DFT results

orthorhombic Zn3SSeTe (No. 44), neutral V_Se center, 30-atom cell, from the pure elements by SevenNet-l3i5 (machine-learned potential) → formation energy E_f 3.50 eV
β-TaNO (No. 14), Ge_Ta center, 1 in 8 by r²SCAN → calculated largest gap near EF 1.020 eV, calculated energy of the lowest unoccupied state relative to the highest occupied state 1.002 eV [experiment: undoped TaNO (P21/c): band gap = 2.25 eV (powder, optical)]
Sn4BiTe5 (R-3m), neutral Bi-on-Te antisite (site 1 of 3), 30-atom cell by GGA-PBEsol (remark: doubtful: it relaxed to a cell whose proportions differ from the given one's by over 8%) → DOS within ~0.4 eV of EF 0.378 states/eV per atom
monoclinic Mg2Pd3Pb (No. 12) by r²SCAN → mean atomic volume 17.1 Å3/atom